- gaseous GaHFCl, name: chlorofluorohydridogallium: ωB97M-V//ωB97X-D3(BJ) (remark: not checked against measurements) adiabatic ionization energy 11.45 eV, adiabatic electron affinity 1.13 eV, anion vertical detachment energy 2.34 eV
- AlEt3 adsorbed on 4H-SiC(0001), with one H on each top Si atom, coverage 1.02 per nm², intact: r2SCAN+rVV10 shortest nonbonded distance from adsorbate Al to surface H 2.58 Å
- amorphous In-Ga-Zn-O (In:Ga:Zn = 2:1:2), O atom (bonded to 2 In and 2 Zn; 2.91 Å from the defect) at an O vacancy (charge +2; the missing O was bonded to 3 In; nearest metals In at 2.5 Å, In at 2.5 Å, In at 2.5 Å, In at 3.3 Å and Zn at 3.4 Å): r2SCAN (remark: not checked against measurements; a learned potential made the glass; includes a lasting rearrangement of the glass; without the cell's charged background, about 0.2 eV higher per unit of positive charge; with the core hole its sign may differ) initial-state O 1s binding-energy shift (relative to its element's mean in the defect-free film) 0.49 eV, initial-state O 1s binding-energy shift (relative to the same atom without the defect) 0.01 eV
- bixbyite diindium trioxide in Ia-3, No. 206, complex formed by a Hf atom occupying an In lattice site and a native O interstitial, charge +1, on the In site with 6 O at 2.13 to 2.23 Å, atom: O with 1 O at 1.48 Å, 1 Hf at 2.12 Å and 2 In at 2.18 to 2.30 Å, bonded to the defect's own O: HSE06 ΔSCF on r2SCAN geometries (remark: such values missed their lab check) core-level O 1s binding-energy shift (relative to the perfect crystal) 3.12 eV
- cubic Nb (columbium) in Im-3m, No. 229, H interstitial, most stable site, H next to 4 Nb: r2SCAN vibrational energy ħω of H in the fixed host (lowest of three modes) 126 meV, vibrational energy ħω of H in the fixed host (middle of three modes) 171 meV, vibrational energy ħω of H in the fixed host (highest of three modes) 171 meV
- orthorhombic ZrPdSb in Pnma, No. 62, r2SCAN structure, axes b < a < c: PBEsol ballistic conductance per area (across the (111) plane) 0.253 ×10¹⁵ S/m²
- monoclinic IrBr₃ (iridium tribromide) in C2/m, No. 12: rev-vdW-DF2 (remark: has imaginary modes) volume 26.8 Å³/atom [measured: volume 25.96 Å³/atom (diffraction)]
- the reaction CH2NH* → CH2* + NH* on Ru(0001): rev-vdW-DF2 C-N distance in the transition state (breaking bond) 1.88 Å, magnitude of the transition state's imaginary frequency (rigid slab) 644 cm-1, net Bader charge on the adsorbate in the transition state -0.71 e, zero-point correction to the forward barrier -0.13 eV
- gaseous Ca(O2CH)⁺, singlet, cation of: (formato)calcium: ωB97X-D3(BJ) Ca-O distance (center to ligand) 2.166 Å, O-Ca-O angle 61 degrees
- SiGe (F-43m) with Sn on 3.12% of the Si sites (7.3×10²⁰ cm⁻³), ordered alloy, periodic array of neutral dopants, at the undoped r2SCAN lattice: r2SCAN (remark: not checked against measurements) mean linear lattice strain if the cell were freed 0.304 %, linear lattice strain per dopant density 4.15 Å³, calculated change in the band gap from the dopants' lattice strain alone 0.014 eV
- α-titanium, Ag-vacancy complex, in the lowest form on its migration path: PBEsol local moment on the solute 0.0 μB, change in the total moment from the defect 0.0 μB
- the aqueous equilibrium [Pb(H2O)6]²⁺ + SO4²⁻ ⇌ [Pb(SO4)(H2O)3] + 3 H2O, ligand, in any protonation state: sulfate: ωB97M-V/C-PCM//B3LYP-D4 with no outer waters (remark: the same calculation in ωB97M-V/SMD missed its lab check) log10 of the binding constant at 25 °C 15.9
- ruthenium cluster (n = 4) on a monolayer MoSe₂ support, unreacted with the surface: rev-vdW-DF2 (remark: the same calculation in r2SCAN+rVV10 missed its lab check; the flat form isn't level) energy of the heaped or upright form less the flat-lying form -0.99 eV
- Sn:Hf₀.₅Zr₀.₅O₂ in the antipolar Pbca phase, 37.5 cation% Sn, stress-free, one quasi-random Sn12Hf10Zr10O64 cell: HSE06 on r2SCAN+rVV10 geometries (remark: not checked against measurements; the monoclinic phase is strongly distorted) energy relative to the monoclinic phase 104.6 meV per formula unit
- FeCl(H₂O)₅²⁺ (aq), octahedral, sextet: B3LYP-D4/C-PCM with no outer waters highest harmonic wavenumber 3800 cm-1
- wurtzite zinc monoxide, Li interstitial, charge +1, no free-carrier scattering, 1e20 defects/cm³: PBEsol (partly with r2SCAN force constants) + T-matrix and Boltzmann transport (remark: the same calculation in r2SCAN missed its lab check on dopants that give free carriers; the defect's scattering is probably a little low) mean phonon-defect scattering rate (1.5 THz) 1.3 ns⁻¹, mean phonon-defect scattering rate (2 THz) 5.9 ns⁻¹, mean phonon-defect scattering rate (3 THz) 51 ns⁻¹, mean phonon-defect scattering rate (4 THz) 61 ns⁻¹
- free-standing ZrO₂ slab (parent phase: polar orthorhombic Pca21, orientation: (111), cation layers: 5), polar axis c, with 1 × (OH⁻ added on the positive face and H⁺ added on the negative face) per 46 Å² cell: PBEsol on r2SCAN+rVV10 geometries (remark: not checked against measurements; sensitive to the arrangement of H) vacuum level at the polarization's positive face minus that at its negative face 0.36 eV
- gas-phase dissociation GaCl2(NMe3)⁺ → GaCl(NMe3)⁺ + Cl: ωB97M-V//ωB97X-D3(BJ) (remark: not checked against measurements) dissociation energy at 0 K 4.03 eV
- dimerized Si(100) (2×1) with one Si-H bond on every dimer atom vs. a-SiO₂ with [OH] = 4.1 nm⁻², initial uptake of tricarbonyl(trimethylenemethane)ruthenium after the inhibitor butylphosphonic acid (100 Pa; a full layer wherever it stays), precursor at 10 Pa: transition-state theory on rev-vdW-DF2//r2SCAN+rVV10 (no better than guessing on published processes) (remark: this method missed its lab check on sticking probabilities; first steps on ideal surfaces, not a film's selectivity; one patch of a glass that a learned potential made; the reference surface relaxed to a lower form; the slab has a lower form; this approach missed its lab check on selectivity; uptake on H-terminated Si is rough; uptake on SiO2 may be too high) log10 of the uptake rate on H-terminated Si over that on SiO2 (150 °C) 4.8, log10 of the uptake rate on H-terminated Si over that on SiO2 (250 °C) 4.3
- gaseous RuClBr, name: bromochlororuthenium: ωB97M-V without VV10//ωB97X-D3(BJ) dipole moment 0.11 D
- the aqueous oxidation of the Ge-Ge bond of GeF3-GeH3 (a cluster model of germanium) by HO2⁻, 3 further explicit waters, etchant at 1 mol/L, multistep oxidation: B3LYP-D4/C-PCM (remark: this method missed its lab check; ωB97M-V's barriers for Ge and SiGe are far above those from measured etch rates) Gibbs energy rise at 25 °C (between the two points that set ωB97M-V's barrier) 64.7 kJ/mol
- monoclinic (P21/c) HfO2 with Zr on 75% of the cation sites, with the dopants filling adjacent cation planes in turn, normal to the polar phase's b axis, stress-free, Zr24Hf8O64 cell: LDA mean static permittivity (at fixed strain) 19.0, lowest principal static permittivity (at fixed strain) 15.5, middle principal static permittivity (at fixed strain) 19.7, highest principal static permittivity (at fixed strain) 21.7
- bare RuAl (110) substrate, surface Ru atom (bonded to 6 Al and 4 Ru, and to O and C of the adsorbate; 0.1 Å above the adsorbate-free surface's top heavy atom; one of 4 alike) beside intact adsorbed Cr(CO)6, coverage 1.00 per nm²: PBEsol ΔSCF on r2SCAN+rVV10 geometries (remark: its lab check passed, but had no case like this; at best metastable, as a reacted form is lower) core-level Ru 3d5/2 binding-energy shift (relative to the substrate's own line) 0.31 eV
- α-quartz SiO2(0001) with 9.7 geminal silanols per nm², after replacing 6.3 OH per nm² by F, 1.44 nm² cell: r2SCAN+rVV10 highest occupied level of the slab (relative to vacuum) -8.85 eV, lowest unoccupied level of the slab (relative to vacuum) -2.33 eV